Task: estimate the DFT-r2SCAN result for MgSn2ZnO4 in Cmmm.
Answer: density of states within about 0.4 eV of the Fermi energy 0.127 states/eV per atom

Task: estimate the WC result for MoWSi₄ in Cmme.
Answer: calculated VBM–CBM gap 0.00 eV

Q: What does DFT-r2SCAN give for the (1 0 1) surface plane of platinous oxide in P4₂/mmc (8.0 Å thick film)?
A: The E_surf is 1.13 J/m^2.

Task: estimate the DFT-r2SCAN result for cubic zinc telluride.
Answer: cell volume per atom 28.3 Å³ per atom
Experiment gives ZnTe (F-43m) a volume of 28.22 Å³/atom (diffraction).

Q: What does DFT-PBE give for La4CuPtO8 in Cmmm (remark: doubtful)?
A: The density of states within about 0.4 eV of the Fermi energy is 0.329 states/eV per atom and the highest spin moment of any atom is 0.000 Bohr magnetons.

Task: estimate the DFT (LDA) result for a sheet of skippenite (Bi2Se2Te) in R-3m (1 layer).
Answer: electron affinity 5.06 eV

Task: estimate the revTPSS result for substitutional Ga on the Zn site (site 1 of 3) in Zn₃Hg₂S₂Te₃ in Cm (1-in-9 replacement).
Answer: calculated highest occupied to lowest unoccupied eigenvalue gap 0.000 eV

Task: estimate the DFT-PBE result for a Mo substitutional in bcc elemental iron (1-in-32 replacement) (remark: doubtful).
Answer: substitution energy 0.01 eV

Q: What does LAK give for an atomically thin sheet of GeBiSbTe₃Se?
A: The electron affinity is 4.08 eV.

Q: What does RPBE+D3 give for an atomically thin sheet of SnCuO₂ in P4mm (2-layer slab)?
A: The work function is 4.98 eV.

Q: What does DFT-PBE give for FeCo₂Si in Fm-3m?
A: The Fermi-surface average of v_F is 2.783 10⁵ m/s and the highest spin moment of any atom is 2.712 Bohr magnetons.
In experiments on FeCo2Si (Fm-3m), the ordered moment is 2.6 μB (L2_1 full Heusler, for Fe, 300 K, XMCD at L2).

Q: What does HSEsol give for substitutional N on the O site (next to 1 Si and 2 Ti) in titanium orthosilicate in Cmmm (1-in-16 replacement) (remark: doubtful)?
A: The calculated largest E_g near the Fermi energy is 1.650 eV.